Relaxed structures from a DFT study of Bi on Si's site in Si2ON2 (Cmc21)

They can include metastable forms and reference structures, such as a clean host or a free molecule. Learned potentials proposed many of the starting structures, and made any amorphous part.

A periodic cell (BiN32O16Si31, charge -3), relaxed in r2SCAN with forces of up to 0.17 eV/Å left:
80
Lattice="8.8846 -5.5009 0 -8.8846 -5.5009 0 0 -5.5009 -9.712" pbc="T T T"
Si 2.946 -12.884 -9.689
Si 1.631 -10.113 -9.684
Si 2.841 -7.312 -9.687
O -4.418 -12.531 -9.59
O 4.531 -12.622 -9.501
O 0.016 -9.895 -9.508
N 6.122 -9.127 -9.155
N -1.856 -11.854 -9.05
N -2.516 -9.099 -8.993
N 2.588 -8.904 -8.96
N -1.897 -6.373 -8.961
N 2.498 -14.32 -8.916
N -6.984 -11.701 -8.946
N 2.066 -11.605 -8.939
O -0.855 -13.887 -7.75
Si -1.339 -12.231 -7.388
Si 6.311 -9.052 -7.383
Si -2.845 -9.264 -7.299
Si -6.02 -9.078 -7.303
Si 3.072 -9.012 -7.289
Si -1.52 -6.453 -7.277
Si 1.618 -6.316 -7.346
Si 1.749 -11.736 -7.25
O -4.446 -9.459 -7.058
O 4.623 -9.36 -7.086
O 0.05 -6.716 -6.966
O 0.18 -11.813 -6.94
N -1.927 -10.5 -6.611
N -2.452 -7.719 -6.561
N -2.6 -13.055 -6.502
N 2.575 -13.047 -6.503
N -6.963 -10.289 -6.524
N 2.178 -10.259 -6.489
N 2.607 -7.514 -6.519
N -1.972 -4.969 -6.543
Si -1.519 -10.314 -4.976
Si 1.649 -10.139 -4.859
Si -2.832 -7.554 -4.899
Si 5.986 -7.488 -4.87
Si 2.905 -7.379 -4.851
Si -1.603 -4.764 -4.897
Si 1.546 -4.648 -4.872
Si -5.996 -7.407 -4.833
O 0.039 -9.892 -4.705
O -4.392 -7.202 -4.591
O -0.042 -4.383 -4.603
O 4.462 -7.077 -4.469
N -2.461 -9.075 -4.165
N -1.876 -11.804 -4.147
N 2.014 -11.643 -4.082
N 6.326 -9.042 -4.129
N -6.455 -8.893 -4.09
N 2.507 -8.862 -4.096
N -1.914 -6.294 -4.146
N 1.978 -6.13 -4.099
Si -2.878 -9.194 -2.506
Si 7.327 -6.459 -2.482
Si -1.548 -6.416 -2.478
Si -2.911 -3.695 -2.454
Si 2.812 -9.061 -2.408
Si 1.631 -6.27 -2.429
Si -7.326 -6.224 -2.386
Si 2.839 -3.499 -2.424
O -4.47 -9.394 -2.275
O 0.009 -12.239 -2.221
O 4.392 -9.466 -2.172
O 0.049 -6.638 -2.244
N 1.707 -10.16 -1.799
N -2.44 -7.694 -1.761
N -2.048 -10.491 -1.735
N 6.423 -7.709 -1.7
N -6.374 -7.493 -1.678
N 2.584 -7.486 -1.675
N -1.971 -4.934 -1.704
N 1.946 -4.76 -1.663
Bi 0.44 -8.983 -0.133
Si -2.897 -7.531 -0.09
Si 7.157 -4.862 -0.039
Si -1.55 -4.819 -0.018
Si -2.823 -2.085 -0.019

A periodic cell (BiN64O32Si63, charge -3), relaxed in r2SCAN:
160
Lattice="-8.8846 0 9.712 8.8846 0 9.712 -8.8846 11.0019 0" pbc="T T T"
N -6.319 7.547 0.745
O -0.911 2.649 1.968
Si -1.381 4.289 2.347
Si -2.62 1.982 2.36
Si -5.991 7.449 2.424
Si -7.305 10.189 2.361
O -4.432 7.086 2.705
O -8.873 9.833 2.739
N -1.994 0.585 3.212
N 1.935 0.693 3.196
N -2.665 3.489 3.231
N -6.94 6.201 3.178
N -6.382 8.938 3.202
Si 1.551 0.829 4.845
Si -1.543 6.235 4.765
Si -7.304 6.348 4.848
Si -6 9.088 4.848
Si -1.601 0.78 4.854
Si -5.975 3.606 4.875
Si -2.907 3.557 4.875
O -0.026 1.113 5.136
O -8.885 6.655 5.096
O -4.409 9.358 5.1
O -4.44 3.945 5.269
N -2.535 2.017 5.619
N -6.362 2.112 5.606
N 2.454 2.083 5.624
N -1.899 4.756 5.608
N -6.927 4.85 5.607
N -2.479 7.483 5.579
N -6.397 7.589 5.623
N -10.814 10.26 5.626
N -6.906 10.338 5.627
Si -2.853 7.344 7.247
Si -1.564 10.081 7.247
Si -6.055 1.933 7.312
Si -2.899 1.868 7.287
Si 2.843 1.933 7.284
Si -1.545 4.618 7.266
Si -7.266 4.706 7.286
Si 1.598 4.699 7.297
Si -11.758 7.374 7.292
Si -6.007 7.436 7.285
Si -10.45 10.126 7.293
Si -7.298 10.186 7.288
O 4.414 1.589 7.477
O 0.032 4.339 7.54
O -8.85 4.361 7.486
O -4.439 7.064 7.508
O -8.866 9.835 7.539
O -4.472 1.563 7.563
N -7.168 0.835 7.913
N -1.954 0.629 8.046
N -2.455 3.368 8.037
N 2.495 3.437 8.048
N -6.291 3.512 8.043
N -10.842 6.119 8.029
N -1.941 6.113 8.039
N -2.487 8.844 8.02
N -11.352 8.873 8.045
N -6.364 8.95 8.043
N 1.938 0.692 8.058
N -6.948 6.222 8.052
N 1.95 6.208 8.052
Bi -8.411 1.996 9.579
Si 7.131 0.686 9.697
Si -1.559 0.767 9.713
Si 1.6 0.856 9.739
Si -2.803 3.53 9.709
Si 5.982 3.51 9.652
Si -5.92 3.628 9.744
Si 2.883 3.594 9.715
Si -10.471 6.236 9.723
Si -1.527 6.264 9.7
Si 1.611 6.345 9.733
Si -7.313 6.355 9.732
Si -11.762 9.011 9.72
Si -2.867 8.968 9.696
Si -6.014 9.092 9.718
Si -14.936 9.159 9.757
O 4.442 4.003 9.863
O -8.898 6.624 9.935
O -4.429 9.334 9.936
O -13.308 9.391 9.949
O 0.011 1.138 9.965
O -4.342 3.958 9.966
O 0.024 6.653 9.956
N 6.069 1.91 10.288
N -10.783 4.703 10.405
N -2.493 2.007 10.463
N 2.54 2.088 10.486
N -6.354 2.184 10.51
N -1.832 4.739 10.459
N 1.942 4.815 10.475
N -6.843 4.892 10.497
N -11.403 7.488 10.452
N -2.491 7.47 10.453
N -6.415 7.612 10.494
N -10.781 10.244 10.454
N -1.977 10.188 10.491
N -15.885 10.275 10.478
N -6.898 10.35 10.484
Si -6.03 1.921 12.128
Si -2.878 1.862 12.134
Si -1.514 4.608 12.144
Si -11.719 7.293 12.142
Si -2.821 7.372 12.134
Si -10.428 10.105 12.131
Si 3.019 1.931 12.161
Si -7.188 4.735 12.182
Si 1.625 4.669 12.158
Si -5.967 7.469 12.156
Si -1.551 10.124 12.166
Si -7.261 10.216 12.166
O -4.399 7.109 12.343
O -4.444 1.573 12.399
O 4.567 1.602 12.372
O 0.055 4.3 12.432
O -8.836 9.865 12.39
O -8.744 4.674 12.521
N -10.807 6.058 12.839
N -1.948 0.615 12.873
N 2.008 0.72 12.908
N -6.329 3.449 12.93
N -2.467 3.375 12.882
N 2.599 3.464 12.899
N -1.92 6.116 12.886
N -11.335 8.849 12.869
N -2.449 8.852 12.914
N -6.333 8.972 12.911
N -6.787 6.222 12.956
Si -1.549 0.758 14.54
Si -11.728 8.993 14.534
Si 1.613 0.852 14.59
Si -2.846 3.518 14.556
Si -5.998 3.578 14.592
Si -7.278 6.348 14.587
Si -1.561 6.284 14.563
Si -2.854 9.027 14.573
Si -6.008 9.106 14.603
O 0.012 1.139 14.76
O -4.408 3.852 14.846
O -8.864 6.624 14.794
O -4.418 9.377 14.823
N -2.493 1.992 15.287
N -6.889 4.843 15.35
N -1.906 4.76 15.296
N -2.51 7.504 15.323
N -10.791 10.238 15.279
N -6.923 10.342 15.342
N -6.395 7.605 15.357
Si -2.889 1.852 16.954
Si -1.555 4.628 16.976
Si -6.024 7.488 17.032
Si -7.334 10.264 17.059
O -4.452 7.101 17.247
O -8.89 9.771 17.213
N -2.03 0.562 17.696
N -2.477 3.362 17.686
N -6.365 9 17.763

A periodic cell (BiN32O16Si31, charge -2, atomic moments summing to 0.7 μB), relaxed in r2SCAN with forces of up to 0.24 eV/Å left:
80
Lattice="8.8846 -5.5009 0 -8.8846 -5.5009 0 0 -5.5009 -9.712" pbc="T T T"
Si -3.051 -12.895 -9.684
Si -1.536 -10.231 -9.667
Si -2.809 -7.466 -9.679
O 4.52 -12.565 -9.595
O -4.573 -12.371 -9.56
Si 7.06 -10.117 -9.458
O 0.046 -9.941 -9.426
N 2.684 -14.427 -8.997
N 2.018 -11.719 -9.012
N 2.568 -8.968 -9.015
N 5.86 -8.956 -8.959
N 1.706 -6.306 -9.012
N -1.983 -11.737 -8.926
N 6.865 -11.716 -8.86
N -2.45 -8.975 -8.914
O -0.683 -15.009 -8.475
Si -5.954 -9.128 -7.362
Si 1.497 -6.309 -7.382
Si -1.526 -11.88 -7.272
Si 1.631 -11.872 -7.341
Si 2.822 -9.051 -7.319
Si -2.826 -9.122 -7.236
Si 5.901 -9.068 -7.225
Si -1.609 -6.309 -7.211
O 0.051 -12.192 -7.096
O -4.387 -9.464 -6.984
O -0.052 -6.567 -6.885
O 4.347 -9.313 -6.828
N 2.574 -13.102 -6.592
N -6.904 -10.333 -6.588
N 1.925 -10.339 -6.602
N 2.428 -7.55 -6.584
N -2.442 -13.093 -6.488
N -1.881 -10.361 -6.49
N -2.462 -7.624 -6.47
N 6.718 -10.376 -6.43
Si 2.903 -7.421 -4.953
Si 1.646 -10.206 -4.907
Si -5.987 -7.495 -4.925
Si 1.583 -4.717 -4.935
Si -1.502 -10.175 -4.817
Si -2.839 -7.451 -4.809
Si 6.066 -7.396 -4.818
Si -1.592 -4.687 -4.844
O 4.48 -7.064 -4.674
O 0.002 -4.407 -4.697
O 0.076 -9.854 -4.597
O -4.422 -7.189 -4.587
N 1.949 -11.767 -4.242
N -6.384 -8.989 -4.152
N 2.629 -8.953 -4.23
N 1.963 -6.213 -4.154
N 6.507 -8.882 -4.059
N -1.935 -11.645 -4.019
N -2.401 -8.933 -4.03
N -1.965 -6.179 -4.046
Si 3.045 -9.093 -2.56
Si 1.616 -6.376 -2.481
Si -7.191 -6.335 -2.534
Si 2.87 -3.617 -2.473
Si -2.853 -9.09 -2.369
Si -1.552 -6.362 -2.39
Si -2.7 -3.545 -2.396
O 0.093 -12.028 -2.263
O -4.431 -9.448 -2.25
Si 7.395 -6.269 -2.342
O 4.614 -9.282 -2.22
O 0.031 -6.712 -2.234
N 2.261 -10.403 -1.965
N 2.61 -7.582 -1.775
N -6.406 -7.636 -1.735
N 1.948 -4.861 -1.717
N -2.524 -7.565 -1.622
N 6.587 -7.583 -1.598
N -1.863 -4.84 -1.636
N -1.949 -10.298 -1.52
Bi 0.843 -9.587 -0.423
Si 2.958 -7.46 -0.064
Si 1.633 -4.709 -0.028
Si 2.746 -1.86 -0.033

A periodic cell (BiN32O16Si31, charge +1, net moment 2 μB), relaxed in DD-RSH-CAM with forces of up to 0.15 eV/Å left:
80
Lattice="8.8846 -5.5009 0 -8.8846 -5.5009 0 0 -5.5009 -9.712" pbc="T T T"
Si -1.546 -10.186 -9.689
Si -2.821 -7.458 -9.706
O -4.553 -12.559 -9.568
O 4.511 -12.582 -9.629
Si 7.046 -10.174 -9.621
O 0.028 -9.961 -9.484
N 2.013 -11.708 -8.969
N 2.502 -8.977 -8.98
O -0.599 -14.944 -8.923
N 2.686 -14.369 -8.912
N -2.013 -11.675 -8.918
N 6.858 -11.677 -8.894
N -2.435 -8.931 -8.917
N 6.076 -8.871 -8.909
N 1.832 -6.306 -8.937
Si 1.602 -11.864 -7.306
Si -1.543 -11.818 -7.262
Si -5.929 -9.088 -7.257
Si 2.818 -9.085 -7.3
Si 1.547 -6.339 -7.272
Si -2.814 -9.073 -7.243
Si -1.596 -6.294 -7.233
O 0.022 -12.142 -7.122
Si 5.938 -9.036 -7.134
O -4.37 -9.38 -6.99
O 4.388 -9.334 -7.006
O -0.03 -6.53 -7.005
N 1.951 -10.352 -6.557
N 2.517 -13.099 -6.534
N -2.451 -13.049 -6.481
N -6.871 -10.344 -6.549
N -1.898 -10.318 -6.491
N 6.849 -10.307 -6.477
N -2.449 -7.572 -6.484
N 2.447 -7.591 -6.54
Si 1.613 -10.205 -4.885
Si -5.984 -7.481 -4.885
Si 2.908 -7.439 -4.901
Si 1.604 -4.717 -4.882
Si -1.514 -10.153 -4.825
Si -2.849 -7.42 -4.827
Si 6.061 -7.385 -4.808
Si -1.546 -4.667 -4.836
O 4.478 -7.139 -4.66
O 0.033 -4.443 -4.676
O 0.057 -9.887 -4.605
O -4.424 -7.188 -4.616
N 1.952 -11.752 -4.195
N 2.572 -8.955 -4.177
N -6.384 -8.975 -4.117
N -2.41 -8.903 -4.054
N 6.515 -8.876 -4.072
N 1.994 -6.216 -4.113
N -1.979 -6.148 -4.066
N -1.941 -11.632 -4.04
Si 3.007 -9.066 -2.536
Si -7.249 -6.383 -2.539
Si 1.584 -6.379 -2.454
Si 2.867 -3.631 -2.452
Si -2.873 -9.045 -2.416
Si -1.556 -6.319 -2.417
Si 7.357 -6.273 -2.385
Si -2.744 -3.537 -2.417
O 0.061 -11.912 -2.179
O -4.436 -9.34 -2.211
O 4.566 -9.217 -2.244
O 0.008 -6.646 -2.232
N 2.268 -10.447 -1.917
N -6.485 -7.66 -1.7
N 2.454 -7.657 -1.676
N 1.997 -4.894 -1.682
N -2.01 -10.3 -1.588
N 6.574 -7.578 -1.62
N -2.49 -7.548 -1.637
N -1.929 -4.829 -1.639
Bi 1.255 -10.003 -0.143
Si 2.952 -7.407 -0.032
Si -2.996 -7.287 -0.031
Si 1.598 -4.729 -0.019
Si 2.77 -1.964 -0.038

A periodic cell (BiN32O16Si31, charge -3), relaxed in HSE06 with forces of up to 0.33 eV/Å left:
80
Lattice="8.8846 -5.5009 0 -8.8846 -5.5009 0 0 -5.5009 -9.712" pbc="T T T"
Si 2.941 -12.89 -9.689
Si 1.636 -10.118 -9.683
Si 2.843 -7.318 -9.684
O -4.418 -12.542 -9.606
O 4.528 -12.651 -9.507
O 0.021 -9.914 -9.52
N 6.125 -9.122 -9.152
N -1.869 -11.848 -9.043
N -2.497 -9.091 -8.987
N 2.58 -8.905 -8.956
N -1.909 -6.362 -8.958
N 2.47 -14.315 -8.91
N -6.966 -11.701 -8.939
N 2.077 -11.605 -8.937
O -0.865 -13.878 -7.77
Si -1.338 -12.238 -7.39
Si 6.311 -9.042 -7.379
Si 1.748 -11.741 -7.251
Si -2.839 -9.258 -7.298
Si -6.024 -9.08 -7.302
Si 3.066 -9.015 -7.287
Si -1.523 -6.445 -7.276
Si 1.62 -6.319 -7.345
O -4.444 -9.439 -7.08
O 4.62 -9.339 -7.09
O 0.178 -11.807 -6.96
O 0.047 -6.699 -6.979
N -1.933 -10.501 -6.607
N -2.445 -7.715 -6.559
N -2.59 -13.052 -6.493
N 2.563 -13.055 -6.499
N -6.944 -10.3 -6.516
N 2.188 -10.271 -6.483
N 2.586 -7.526 -6.511
N -1.977 -4.963 -6.542
Si -1.524 -10.314 -4.975
Si 1.648 -10.147 -4.858
Si -2.83 -7.55 -4.899
Si 5.985 -7.486 -4.866
Si -1.603 -4.757 -4.897
Si 1.552 -4.652 -4.87
Si -5.997 -7.41 -4.832
Si 2.897 -7.386 -4.848
O 0.039 -9.912 -4.712
O -4.393 -7.213 -4.604
O -0.037 -4.399 -4.613
O 4.455 -7.096 -4.478
N -2.45 -9.066 -4.161
N -1.895 -11.795 -4.138
N 2.023 -11.644 -4.074
N 6.34 -9.033 -4.121
N -6.459 -8.893 -4.087
N 2.492 -8.865 -4.093
N -1.924 -6.285 -4.144
N 1.986 -6.131 -4.094
Si -2.872 -9.187 -2.505
Si 7.325 -6.452 -2.478
Si -1.549 -6.409 -2.478
Si -2.906 -3.69 -2.45
Si 2.812 -9.063 -2.41
Si 1.633 -6.272 -2.427
Si -7.324 -6.23 -2.383
Si 2.841 -3.502 -2.424
O -4.465 -9.377 -2.283
O 0.048 -6.622 -2.25
O 0.007 -12.225 -2.228
O 4.396 -9.452 -2.182
N 1.718 -10.167 -1.793
N -2.43 -7.691 -1.759
N -2.048 -10.485 -1.73
N 6.431 -7.706 -1.695
N -6.384 -7.503 -1.671
N 2.575 -7.493 -1.671
N -1.977 -4.933 -1.698
N 1.96 -4.766 -1.66
Bi 0.442 -8.999 -0.152
Si -2.894 -7.529 -0.091
Si 7.155 -4.854 -0.037
Si -1.549 -4.82 -0.016
Si -2.819 -2.084 -0.017

A periodic cell (BiN32O16Si31, charge -3), relaxed in DD-RSH-CAM with forces of up to 0.28 eV/Å left:
80
Lattice="8.8846 -5.5009 0 -8.8846 -5.5009 0 0 -5.5009 -9.712" pbc="T T T"
Si 2.938 -12.907 -9.688
O -4.431 -12.592 -9.652
Si 1.641 -10.144 -9.684
Si 2.84 -7.349 -9.685
O 4.522 -12.719 -9.534
O 0.031 -9.975 -9.543
N 6.123 -9.105 -9.147
N -1.897 -11.837 -9.033
N -2.452 -9.074 -8.973
N 2.447 -14.311 -8.893
N -6.926 -11.725 -8.916
N 2.103 -11.615 -8.929
N 2.56 -8.923 -8.944
N -1.952 -6.338 -8.945
O -0.884 -13.85 -7.78
Si -1.345 -12.241 -7.395
Si 6.31 -9.018 -7.379
Si 1.74 -11.754 -7.253
Si -2.827 -9.232 -7.292
Si -6.018 -9.079 -7.297
Si 3.055 -9.025 -7.28
Si -1.531 -6.415 -7.274
Si 1.626 -6.322 -7.336
O -4.432 -9.377 -7.11
O 4.614 -9.284 -7.103
O 0.17 -11.808 -7.004
O 0.039 -6.629 -7.012
N -1.945 -10.478 -6.591
N 2.535 -13.067 -6.488
N -2.572 -13.049 -6.472
N -6.9 -10.317 -6.503
N 2.19 -10.293 -6.478
N -2.418 -7.697 -6.545
N 2.545 -7.554 -6.496
N -1.999 -4.941 -6.537
Si -1.529 -10.308 -4.967
Si 1.646 -10.17 -4.856
Si -2.824 -7.541 -4.894
Si 5.984 -7.484 -4.856
Si -1.593 -4.751 -4.9
Si 1.567 -4.669 -4.868
Si -5.995 -7.428 -4.832
Si 2.883 -7.41 -4.845
O 0.042 -9.976 -4.709
O -0.022 -4.445 -4.654
O -4.394 -7.254 -4.641
O 4.443 -7.16 -4.51
N -1.937 -11.771 -4.12
N 2.042 -11.657 -4.069
N -2.427 -9.046 -4.149
N 6.384 -9.016 -4.109
N -6.465 -8.902 -4.077
N 2.462 -8.877 -4.085
N -1.945 -6.264 -4.133
N 2.006 -6.138 -4.083
Si -2.87 -9.162 -2.502
Si -1.549 -6.394 -2.474
Si 7.314 -6.43 -2.473
Si 2.82 -9.065 -2.414
Si 1.631 -6.278 -2.423
Si -7.322 -6.235 -2.386
Si -2.892 -3.672 -2.448
Si 2.844 -3.507 -2.419
O -0.003 -12.158 -2.258
O -4.458 -9.322 -2.292
O 0.043 -6.575 -2.267
O 4.41 -9.401 -2.226
N 1.759 -10.186 -1.784
N -2.072 -10.471 -1.722
N -2.411 -7.681 -1.748
N 6.455 -7.699 -1.681
N -6.427 -7.526 -1.662
N 2.553 -7.508 -1.665
N -1.989 -4.926 -1.688
N 1.994 -4.786 -1.652
Bi 0.479 -9.045 -0.155
Si -2.9 -7.521 -0.093
Si -1.544 -4.822 -0.012
Si 7.118 -4.844 -0.033
Si -2.817 -2.086 -0.011

A periodic cell (BiN32O16Si31, charge +1, atomic moments summing to 1.6 μB), relaxed in DD-RSH-CAM with forces of up to 0.19 eV/Å left:
80
Lattice="8.8846 -5.5009 0 -8.8846 -5.5009 0 0 -5.5009 -9.712" pbc="T T T"
Si -1.552 -10.188 -9.694
O -4.557 -12.577 -9.555
O 4.507 -12.585 -9.647
Si 7.037 -10.176 -9.621
O 0.025 -9.974 -9.5
N 2.008 -11.72 -8.973
N 2.496 -8.99 -8.983
O -0.616 -14.93 -8.906
N 2.694 -14.379 -8.915
N -2.02 -11.675 -8.922
N 6.852 -11.68 -8.895
N -2.441 -8.934 -8.919
N 6.068 -8.877 -8.909
N 1.819 -6.324 -8.938
Si 1.596 -11.874 -7.311
Si -1.552 -11.823 -7.266
Si -5.934 -9.099 -7.259
Si 2.811 -9.093 -7.301
Si 1.539 -6.349 -7.273
Si -2.817 -9.077 -7.243
Si -1.603 -6.295 -7.235
O 0.014 -12.143 -7.124
Si 5.934 -9.036 -7.135
O -4.374 -9.381 -6.981
O 4.382 -9.336 -7
O -0.038 -6.531 -6.998
N -6.873 -10.356 -6.553
N 1.951 -10.364 -6.562
N -2.456 -13.051 -6.48
N 2.504 -13.11 -6.541
N -1.902 -10.323 -6.496
N 6.841 -10.311 -6.479
N -2.453 -7.575 -6.491
N 2.434 -7.602 -6.544
Si 1.612 -10.216 -4.891
Si -5.992 -7.495 -4.894
Si 2.9 -7.45 -4.907
Si 1.601 -4.729 -4.888
Si -1.52 -10.156 -4.831
Si -2.851 -7.426 -4.833
Si 6.056 -7.388 -4.809
Si -1.553 -4.671 -4.839
O 4.47 -7.149 -4.668
O 0.029 -4.456 -4.683
O 0.053 -9.9 -4.617
O -4.43 -7.202 -4.636
N 1.953 -11.762 -4.203
N 2.566 -8.965 -4.181
N -6.391 -8.986 -4.123
N -2.409 -8.904 -4.056
N 6.516 -8.877 -4.074
N -1.993 -6.15 -4.072
N 1.989 -6.227 -4.117
N -1.951 -11.632 -4.041
Si 3.005 -9.076 -2.541
Si -7.247 -6.396 -2.549
Si 1.577 -6.391 -2.46
Si 2.861 -3.641 -2.459
Si -2.874 -9.047 -2.421
Si -1.566 -6.324 -2.424
Si 7.355 -6.274 -2.387
Si -2.742 -3.538 -2.42
O 4.566 -9.209 -2.253
O 0.062 -11.907 -2.193
O -4.439 -9.346 -2.229
O -0.001 -6.653 -2.244
N 2.285 -10.467 -1.922
N -6.496 -7.674 -1.701
N 2.441 -7.672 -1.681
N 1.998 -4.907 -1.688
N -2.013 -10.301 -1.589
N -2.495 -7.552 -1.637
N 6.58 -7.582 -1.622
N -1.939 -4.836 -1.641
Bi 1.247 -10.013 -0.148
Si 2.947 -7.418 -0.04
Si -2.994 -7.298 -0.028
Si 1.596 -4.743 -0.027
Si -2.823 -1.96 0
Si 2.762 -1.975 -0.039
